DFT results

According to r2SCAN, the (10-10) facet of Mo15S19 in P63/m has a surface energy σ of 0.39 J/m2.

At the r2SCAN level, Ba12V4O19 in P4/m (remark: the magnetic order is undecided) shows a magnetic moment per atom of 0.11 μB/atom.

At the r2SCAN+rVV10 level, K3VO4 in I-42m shows a volume of 18.1 Å³/atom. Experiment gives K3VO4 (I-42m) a volume of 17.82 Å³/atom (diffraction).

At the r2SCAN level, the (1 0 0) facet of TiZnAl2 in P4/mmm shows a surface energy σ of 1.83 J/m2.

According to HSE06+D3, YInS3 in P21/m has a formation energy per atom of -1.48 eV/atom.

According to r2SCAN, TiMoPd6 in Pmm2 has a formation energy per atom of -0.34 eV/atom.

At the r2SCAN level, CaYF5 in C2/c shows a r2SCAN electronic dielectric constant of 2.39.

According to r2SCAN, Ti4CO5 in C2/m has a volume of 10.8 Å³/atom.

At the r2SCAN level, Cs3Eu4CdMo8O32 in P1 (remark: the magnetic order is undecided) shows a magnetic moment per atom of 0.52 μB/atom.

At the a hydrogen-like model (on r2SCAN's band mass) level, La on Sr's site in Ruddlesden-Popper Sr2TiO4 in I4/mmm (remark: a hydrogen-like estimate) shows a donor transition level below the conduction band minimum of 0.00 eV and a deepest defect level measured from the nearest band edge of 0.00 eV.

According to r2SCAN, alpha-ZrSb2 has a modulus of elasticity in shear of 54 GPa and a Young's modulus of 134 GPa.

According to HSE06, LuAl7C32N16H32Br24 in C2 has a computed electronic band gap of 3.54 eV.

According to r2SCAN+rVV10, C6H6ON2S2 in P21 has a magnetic moment per atom of 0.00 μB/atom.

At the r2SCAN+rVV10 level, the (101) surface of La2ZrO5 in Pnma shows an E_vac − E_CBM (semilocal DFT) of 1.42 eV and an ionization potential (semilocal DFT) of 5.60 eV.

At the r2SCAN level, HoRh2 in Fd-3m shows a formation energy per atom of -0.82 eV/atom.

According to HSE06, as a correction to r2SCAN+rVV10, the (1 0 0) facet of K2CdSiS4 in C2 (remark: the crystal distorts in a learned potential) has a HSE06 depth of the valence band maximum below the vacuum level of 6.62 eV and an E_vac − E_C (HSE06) of 2.79 eV.